FeCo3S8 [R-3], -1% biaxial strain in the (0001) plane | PET-OMat-S (machine-learned potential) | energy relative to the unstrained cell: 2.341 meV/atom | mean in-plane stress, positive in tension: -2.769 GPa
Ta₅WN₆ [#162] | DFT (PBE) | volume: 11 Å³/atom
cubic perovskite calcium ruthenium trioxide | DFT (PBE) | density of states within about 0.2 eV of the Fermi level: 0.498 states/eV per atom | spin polarisation near the Fermi level: 2.68 % | largest spin moment on one atom: 1.149 μB
TiHf [#25] | DFT (PBEsol) | energy of formation: 0.0 eV/atom
Mg₄SnZnO₆ [#10] | PBEsol+D3(BJ) (remark: doubtful: it includes the strain energy of another functional's geometry) | energy of formation: -2.3 eV/atom
C2Si3 [Cm], -3.6% uniaxial strain along [100] | DFT (PBEsol) | longest distance from C to its first shell of neighbours: 1.934 Å | mean transverse strain: 0.968 %
wurtzite gallium(III) phosphide | AM05 | calculated band gap: 1.3 eV; vs experiment: GaP (P63mc): band gap = 2.19 eV (nanostructure, film, 10 K, photoluminescence excitation)
Ti5RhAl10 [P4mm] | PET-OMat-S (machine-learned potential) | volume: 16 Å³/atom
Ba₂ScTaO₆ [#225], keeping the Ba₂GaTaO₆ lattice | HSEsol | calculated smallest direct gap: 4.702 eV; vs experiment: unstrained Ba2ScTaO6 (Fm-3m): band gap = 4.66 eV (powder, diffuse reflectance)
Al₂AsP [#160] | GFN1-xTB (tight binding) | volume: 21 Å³/atom
MnP-type platinum monosilicide, -0.75% equibiaxial strain in (010) | r2SCAN meta-GGA | lattice constant a: 5.569 Å | lattice constant b: 3.643 Å | lattice constant c: 5.914 Å | density: 12.35 g/cm³ | mean distance to the nearest neighbour: 2.413 Å | shortest distance from Pt to its first shell of neighbours: 2.413 Å; vs experiment: PtSi (Pnma): a = 5.61, b = 3.6, c = 5.95 Å (powder, X-ray diffraction, on the paper's own axes); unstrained PtSi (orthorhombic, Pnma): density = 12.47 g/cm³
Hf₂VNbSi₄ [#47] | PET-MAD-S 1.6 (machine-learned potential) | volume: 16 Å³/atom
In₄As₃P [#215], uniaxially strained by +0.75% along [001] | DFT (PBE) | density: 5.176 g/cm³ | mean distance to the nearest neighbour: 2.628 Å | shortest distance from In to its first shell of neighbours: 2.605 Å | longest distance from In to its first shell of neighbours: 2.667 Å | mean transverse strain: -0.272 %
Hg3Zn3SeTe5 [P3m1] | revPBE | volume: 34 Å³/atom
Fe₂Ru₃Ni₃ [#47], uniaxial ε_[010] = +2.4%, ε⊥ = 0 | PET-OMat-S (machine-learned potential) | energy relative to the unstrained cell: 6.372 meV/atom | uniaxial stress, positive in tension: 6.864 GPa
CdSnO₂ [#6] | DFT-LDA (remark: doubtful: it includes the strain energy of another functional's geometry) | energy of formation: -1.2 eV/atom